* Ga2 La1 in Fd-3m: r2SCAN+SOC theoretical VBM–CBM gap 0.00 eV; vs observed: Ga2 La1 (P6/mmm): band gap = 0 eV (a metal, no gap)
* Cu1 Pd2 Ti1 in I4/mmm: vdW-DF3-opt2 theoretical VBM–CBM gap 0.00 eV
* Ag1 Cl6 Ta1 in R-3: PBEsol+SOC theoretical VBM–CBM gap 1.98 eV
* Li1 Sc8 Zn1 Zr2 in I4/mmm: HSEsol theoretical VBM–CBM gap 0.00 eV
* Ga1 In1 Te1 in P3m1, -2% axial strain in the [0001] direction: r²SCAN theoretical VBM–CBM gap 0.00 eV
* Nb3 Ni1 in Pm-3n: MS-B86bl theoretical VBM–CBM gap 0.00 eV
* Co1 In5 Y1 in P4/mmm: HSE theoretical VBM–CBM gap 0.00 eV
* Ir1 P1 Te1 in P213: M11 theoretical VBM–CBM gap 6.11 eV
* Mo5 W3 in P-4m2: MS0 theoretical VBM–CBM gap 0.00 eV
* Al3 Fe2 Mn1 in Cmmm, constrained to the MnFe2Ga3 lattice: GGA-PBEsol theoretical VBM–CBM gap 0.00 eV
* Cd2 Mg2 S3 Se1 in R3m: HSE theoretical VBM–CBM gap 2.75 eV
* Al1 As1 In3 Sb3 in P3m1: WC theoretical VBM–CBM gap 0.00 eV
* Ag2 Cd1 S4 Zr1 in I-42m: DD-r2SCANH theoretical VBM–CBM gap 2.68 eV
* CaMgTl2I6 in Pm: r2SCAN+rVV10+SOC theoretical VBM–CBM gap 2.73 eV
* V4 W1 in R-3m, under 12 GPa pressure: HSE theoretical VBM–CBM gap 0.00 eV
* MgGeN2 in R-3m, +3% biaxial strain in the (10-10) plane: AM05 theoretical VBM–CBM gap 2.00 eV; vs observed: MgGeN2 (Pna21): band gap = 4.28 eV (film, optical transmittance)
* Zr6C2B in P-31m: HSE theoretical VBM–CBM gap 0.00 eV
* N3 W2 Zr1 in R32: optB88-vdW theoretical VBM–CBM gap 0.00 eV
* Ba3AsBr3 in Pm-3m, on the lattice of Sr3AsBr3: r2SCAN+D3(BJ) theoretical VBM–CBM gap 0.68 eV
* Al1 Mn2 Mo1 in Fm-3m, -1.5% (001) biaxial strain: LDA (VWN) theoretical VBM–CBM gap 0.00 eV
* SbAsOS2 in Cmc21: BEEF-vdW (remark: doubtful: it relaxed to a cell whose proportions differ from the given one's by over 8%) theoretical VBM–CBM gap 1.05 eV
* Br2 Cd2 Cl4 K1 Rb1 in I4/mmm: HSE theoretical VBM–CBM gap 2.64 eV
* alpha-lead monoxide, uniaxially strained by +1.6% along [100], zero transverse strain: rVV10 theoretical VBM–CBM gap 1.27 eV; vs observed: unstrained PbO (tetragonal alpha-PbO, P4/nmm): band gap = 1.9 eV (optical measurement)
* Ni2 Y1 in Fd-3m, calculated on the CmNi2 crystal lattice: AM05+SOC theoretical VBM–CBM gap 0.00 eV
* S3 Se1 Te2 Zr3 in Cm: r2SCAN+D3(BJ) theoretical VBM–CBM gap 0.44 eV
* cubic Laves phase TiCr2, +0.5% axial strain in the [111] direction: r²SCAN theoretical VBM–CBM gap 0.00 eV
* Mo5 Ta3 in P4/mmm: HSE12s+SOC theoretical VBM–CBM gap 0.00 eV
* As3 Cu1 Zr2 in P-4m2: r2SCAN+SOC theoretical VBM–CBM gap 0.00 eV
* P1 S3 Sn1 in R-3, -2% axial strain in the [11-20] direction: DD-r2SCANH theoretical VBM–CBM gap 2.29 eV
* B-type Sc2O3 in C2/m: HSE theoretical VBM–CBM gap 5.26 eV; vs observed: Sc2O3 (Ia-3): band gap = 6.0 eV (approximate)
* As2 Ba2 Mg2 O1 in I4/mmm: GGA-PBEsol theoretical VBM–CBM gap 0.23 eV
* ZnS in P3m1, +2% biaxial strain in the (10-10) plane: DD-r2SCANH theoretical VBM–CBM gap 3.68 eV; vs observed: unstrained ZnS (β, F-43m): band gap = 3.54 eV (300 K)